Computed values

When monoclinic CoPtSi2(001) [P21] (4.7 Å slab) is calculated with PBEsol, the density of states within about 0.2 eV of the Fermi level is 0.534 states/eV per atom.
When tetragonal CsKY2Cd2N4 [I-42m] is calculated with MACE-MPA-0 (machine-learned potential), the formation energy is -0.32 eV/atom.
We ran PBE on trigonal CdHgSTe(11-20) [P3m1] (4.4 Å slab) and found that its theoretical band gap is 1.86 eV.
We ran LDA on the (111) surface of L12 PtNi3 [Pm-3m] (6.3 Å film) and found that its work function is 5.32 eV.
We ran HSE06@PBE on trigonal ordered AlAs0.5P0.5(11-20) [P3m1] (7.8 Å slab) and found that its theoretical band gap is 2.44 eV.
When a (010) film of calcium fluoride (CaF2) (about 8 Å thick, with bromine in place of the outermost fluorine) is calculated with PBE0@PBE, the theoretical band gap is 4.65 eV.
When tetragonal TaNb2W4Al [P4/mmm] is calculated with r2SCAN, the density of states within about 0.4 eV of the Fermi level is 0.792 states/eV per atom.
We ran rVV10 on a sheet of orthorhombic ordered Sn0.5Ge0.5S [Pmc21] (N = 2 layers) (remark: doubtful) and found that its electron affinity is 3.32 eV.
We ran PBEsol on β-cobalt and found that its density of states within about 0.4 eV of the Fermi level is 1.141 states/eV per atom, its spin polarisation near the Fermi level is -61.41 %, its shear modulus (Hill average) is 110.0 GPa, its Young's modulus (Hill average) is 285.0 GPa, its elastic constant C11 is 317.5 GPa and its elastic constant C12 is 189.3 GPa. In the lab, it shows a Young's modulus of 199.7 GPa (β (fcc), 298 K), a C11 of 225 GPa (298 K) and a C12 of 160 GPa (298 K). In the lab, Co (P63/mmc) shows a shear modulus of 74.82 GPa (polycrystal, 298 K).
We ran PBEsol on CuPt-ordered InAs0.5Sb0.5(11-20) (6.7 Å slab) and found that its electron affinity is 4.55 eV.
When Fe3PtNi2 [Cmmm] is calculated with PBE, the lattice constant a is 3.664 Å, the lattice constant b is 10.86 Å, the lattice constant c is 3.687 Å, the density is 10.86 g/cm³, the mean distance to the nearest neighbour is 2.536 Å and the shortest distance between two atoms is 2.496 Å.
We ran SevenNet-l3i5 (machine-learned potential) on monoclinic Mg2GeSiO6 [Cc] and found that its formation energy is -2.46 eV/atom.
We ran RPBE on rhombohedral HfZrTiSe6 [R3] (remark: doubtful) and found that its density of states within about 0.2 eV of the Fermi level is 0.134 states/eV per atom.
When a neutral Sn monovacancy (V_Sn) (site 1 of 4) in trigonal ordered Sn0.5Ge0.5 [P3m1] (32-atom simulation cell) is calculated with LDA, the mean outward shift of the defect site's first shell of neighbours is -0.369 Å and the largest shift of a host atom is 0.388 Å.
When NiAs-type RhBi(10-10) [P63/mmc] (7.2 Å slab) is calculated with SevenNet-l3i5 (machine-learned potential), the surface energy is 0.67 J/m2.
We ran WC on tetragonal Ba2RuNbO6 [P4/mmm] and found that its density of states within about 0.4 eV of the Fermi level is 0.324 states/eV per atom, its spin polarisation near the Fermi level is -18.04 % and its largest spin moment on one atom is 0.684 μB.
When trigonal Sn2Si3C4Ge [P3m1] is calculated with PBE, the volume is 14.8 Å³/atom.
When a neutral Pd monovacancy (V_Pd) in tetragonal LaPdGa3 [I-4m2] (25-atom simulation cell) is calculated with LDA, the mean outward shift of the defect site's first shell of neighbours is -0.012 Å and the largest shift of a host atom is 0.237 Å.
When Mg3ZnO4 [P4/mmm] is calculated with MACE-MPA-0 (machine-learned potential), the formation energy is -2.48 eV/atom.
We ran PBEsol on a neutral Ge monovacancy (V_Ge) (site 4 of 5) in monoclinic ordered Si0.5Ge2.5N4 [Pm] (28-atom simulation cell) (remark: doubtful) and found that its largest spin moment on one atom is 0.703 μB.
When Li3TlTe3 [Pm-3m] is calculated with PBEsol, the volume is 29.8 Å³/atom.
We ran PBE+D3(BJ) on a neutral Se monovacancy (V_Se) (site 5 of 5) in monoclinic Pt3TeSe5 [Cm] (27-atom simulation cell) and found that its mean outward shift of the defect site's first shell of neighbours is 0.025 Å and its largest shift of a host atom is 0.135 Å.
We ran MACE-MPA-0 (machine-learned potential) on monoclinic In4AlP4Sb [Cm] and found that its bulk modulus is 66 GPa.
When the (110) surface of fluorite-type Al2Cu [Fm-3m] (6.1 Å film) is calculated with PBE, the mean distance to the nearest neighbour is 2.503 Å, the distance between the film's outermost nuclei is 4.115 Å and the shortest distance between two atoms is 2.501 Å.
When the (11-20) surface of InGa2Sb2As [P3m1] (4.3 Å film) is calculated with PBE, the ionization energy is 4.77 eV.
We ran rev-vdW-DF2 on neutral antisite Mo on the Se sublattice (Mo_Se) in 2H-molybdenum diselenide (24-atom simulation cell) and found that its net spin moment of the cell is 2.002 μB and its largest spin moment on one atom is 1.502 μB.
We ran LAK on a neutral F interstitial in MgZnO2 [P-6m2] (32-atom cell, from the pure elements) (remark: doubtful: it includes the strain energy of another functional's geometry) and found that its formation energy is -0.60 eV.
We ran PBE on monoclinic YScIn2N4 [Cm] (remark: doubtful: it includes the strain energy of another functional's geometry) and found that its formation energy is -0.75 eV/atom.
We ran optB86b-vdW on tetragonal WGeSi(110) [I4mm] (13.9 Å slab) and found that its density of states within about 0.2 eV of the Fermi level is 0.579 states/eV per atom.
When the (001) surface plane of tetragonal diiron arsenide (Fe2As) [P4/nmm] (11.6 Å slab) is calculated with r2SCAN (remark: doubtful: it includes the strain energy of another functional's geometry), the surface energy is 0.52 J/m2.
We ran PBEsol on a neutral Ge monovacancy (V_Ge) (site 5 of 6) in trigonal SnSi5Ge6 [P3m1] (36-atom cell, chemical potentials of the pure elements) and found that its formation energy is 2.80 eV.
We ran PBE0 on a neutral Pb vacancy in ScPb2NbO6 [Amm2] (30-atom cell) and found that its theoretical widest gap near the Fermi level is 3.680 eV and its theoretical gap between filled and empty levels is 0.575 eV. In the lab, undoped ScPb2NbO6 (alloy, Pm-3m) shows a band gap of 3.2 eV (optical absorption edge).